Calculated properties

According to LDA, InN has a VRH shear modulus G of 52.85 GPa, an aggregate Young's modulus Y (VRH) of 140.2 GPa, a single-crystal elastic constant C11 of 213.3 GPa, a single-crystal elastic constant C12 of 106.9 GPa, a single-crystal elastic constant C13 of 88.72 GPa and a single-crystal elastic constant C33 of 216.7 GPa. Measurements on it find a C12 of 104 GPa (298 K). Measurements on InN (P63mc) find a C11 of 225 GPa (film, grazing-incidence inelastic x-ray scattering), a C13 of 108 GPa (film, grazing-incidence inelastic x-ray scattering) and a C33 of 265 GPa (film, grazing-incidence inelastic x-ray scattering).
At the r²SCAN level, monoclinic Cu2GeSe3 in Cc (remark: doubtful: so small a gap may close between the k-points) shows a calculated band-gap energy of 0.06 eV. Experimentally, it has a band gap of 0.81 eV (300 K, optical absorption edge).
At the PET-OMat-S (machine-learned potential) level, orthorhombic Al2ZrO5 in Cmcm (ε_biax = +1% in the (001) plane) shows a cell volume per atom of 11.6 Å³ per atom.
According to r²SCAN, trigonal Mg2ZnO3 in P-3m1 (+1.6% [0001] uniaxial strain) has a lowest ω_opt(Γ) (< 0 if imaginary) of 135.2 cm⁻¹, an average high-frequency dielectric constant of 3.470, a long-wavelength index of refraction (isotropic average) of 1.863 and a double refraction (ne − no) of -0.007.
According to SevenNet-l3i5 (machine-learned potential), monoclinic Ta3Nb4VN8 in Cm (under biaxial strain of +2.4% in the (001) plane, other dimensions fixed) has an E(ε) − E(0) of 26.57 meV/atom and an average in-plane normal stress (+ tensile, − compressive) of 15.63 GPa.
At the GGA-PBEsol level, L12 Fe3Ga (ε_biax = -1.5% in the (001) plane) shows a cell volume per atom of 11.7 Å³ per atom. Experimentally, unstrained Fe3Ga (Pm-3m) has a volume of 12.45 Å³/atom (diffraction).
According to r2SCAN+rVV10, cubic CoSnF6 in Fm-3m (remark: doubtful: the run may have ended in a false, metastable or unconverged electronic or spin state) has a calculated band-gap energy of 0.00 eV.
According to LAK, AgCuO in Cmme (-1% uniaxial strain along [001]) has a calculated band-gap energy of 0.79 eV.
At the GGA-PBE level, orthorhombic CaSnTi2O6 in Pmm2 shows a calculated band-gap energy of 1.79 eV.
At the GGA-PBEsol level, LiAlH4 in I41/a (+1% uniaxial strain along [001]) shows a lattice constant a of 4.502 Å, a lattice parameter c of 10.04 Å, a calculated density of 1.240 g/cc, an average distance from each atom to its closest neighbor of 1.713 Å, a minimum distance from Li to its nearest neighbors of 2.011 Å and a maximum first-shell bond length around lithium of 2.132 Å. When unstrained LiAlH4 (P21/c) is measured, the density is 0.917 g/cm³ (relative density).
According to GGA-PBEsol, CuPt-ordered InGaP2 (remark: without LO-TO splitting) has a maximum zone-center phonon frequency (no LO-TO splitting) of 351 cm⁻¹. Experimentally, InGaP2 (alloy, F-43m) has a highest zone-centre phonon of 372 cm⁻¹ (infrared transmission).
According to GGA-PBEsol, monoclinic PtAl3 in C2/m has a DOS within ~0.2 eV of EF of 0.328 states/eV per atom.
According to GGA-PBE, hexagonal W5MoN6 in P-6m2 has a lattice constant a of 2.870 Å, a lattice parameter c of 17.42 Å, a calculated density of 14.69 g/cc, an average distance from each atom to its closest neighbor of 2.190 Å, a minimum distance from Mo to its nearest neighbors of 2.240 Å and a maximum first-shell bond length around molybdenum of 2.240 Å.
At the MACE-MPA-0 (machine-learned potential) level, orthorhombic InBr in Cmcm (remark: without LO-TO splitting) shows a maximum zone-center phonon frequency (no LO-TO splitting) of 83 cm⁻¹.
At the TPSS level, cubic Cu2AuSn in Fm-3m shows a DOS within ~0.2 eV of EF of 0.260 states/eV per atom and a Fermi-surface average of vF of 11.05 10⁵ m/s.
According to PBE+U, triclinic NaLiVF6 in P1 has a maximum spin magnetic moment on a single atom of 0.980 Bohr magnetons.
At the HSE06 level, a two-dimensional structure of WMoS2Te2 shows a calculated band-gap energy of 1.56 eV.
According to GGA-PBE, PbHf2SiO8 in P3m1 has a harmonic average of the effective mass of holes over crystal directions of 3.961 m_e.
At the GGA-PBE level, hexagonal SrTiO3 in P63/mmc (ε_biax = +3.6% in the (0001) plane) shows a harmonic average of the effective mass of holes over crystal directions of 1.518 m_e.
At the rVV10 level, trigonal Ge2SbInTe5 in P3m1 shows a DOS within ~0.4 eV of EF of 0.284 states/eV per atom.
At the GGA-PBEsol level, orthorhombic RuVO4 in Cmmm shows a maximum first-shell bond length around vanadium of 1.892 Å.
According to PBE+D3(BJ), monoclinic Hf2ZrSnTe8 in P2/m has a calculated density of 7.379 g/cc, an average distance from each atom to its closest neighbor of 2.886 Å, a lattice constant a of 6.987 Å, a b of 3.902 Å, a lattice parameter c of 13.11 Å and a ∠(a, c) of the conventional cell of 90.18 degrees.
At the GGA-PBEsol level, orthorhombic FeVO4 in Cmmm shows a magnetic moment of 0.26 μ_B/atom.
At the r²SCAN level, trigonal CdHg2SeTe2 in P3m1 shows a VRH shear modulus G of 13.35 GPa, an aggregate Young's modulus Y (VRH) of 36.26 GPa, a single-crystal elastic constant C11 of 64.87 GPa, a single-crystal elastic constant C12 of 33.51 GPa, a single-crystal elastic constant C13 of 29.27 GPa and a single-crystal elastic constant C33 of 68.93 GPa.
At the LDA level, Zr2WTiSi4 in Pm shows a ΔHf of -0.69 eV/atom.
At the AM05 level, monoclinic PtReSe2Te2 in Pm (remark: doubtful: it includes the strain energy of another functional's geometry) shows a ΔHf of 0.01 eV/atom.
According to r²SCAN, tetragonal B2PN in P-4m2 (ε_biax = -1.6% in the (001) plane) has a lowest ω_opt(Γ) (< 0 if imaginary) of 431.8 cm⁻¹.
At the HSE06 level, NaYAsBr in R3m (+2% biaxial strain in the (0001) plane, other dimensions held) shows a calculated minimum vertical band gap of 3.061 eV.
According to GGA-PBE, orthorhombic TiMo in Imma has a calculated density of 7.425 g/cc, an average distance from each atom to its closest neighbor of 2.681 Å, a lattice constant a of 3.174 Å, a b of 4.474 Å, a lattice parameter c of 9.061 Å and an average nearest-neighbor distance at the 8-coordinate Ti site of 2.794 Å.
According to GGA-PBEsol, Pt6GeSi2 in P31m (at 4 GPa) has a lattice constant a of 6.582 Å, a lattice parameter c of 3.469 Å, a calculated density of 16.58 g/cc, an average distance from each atom to its closest neighbor of 2.427 Å, a minimum distance from Pt to its nearest neighbors of 2.357 Å and a maximum first-shell bond length around platinum of 2.860 Å.
At the PET-MAD-S 1.6+D3(BJ) (machine-learned potential) level, orthorhombic BaSrZr2O6 in Fmm2 (remark: doubtful: the cells may differ in a second way, such as a distortion that only some of them made, so their differences needn't come from the stated change) shows a total energy with respect to the Pmm2-ordered phase of -13.95 meV/atom.
According to GGA-PBEsol, Hf3Si3N8 in C2 (remark: doubtful) has a harmonic average of the effective mass of holes over crystal directions of 1.353 m_e.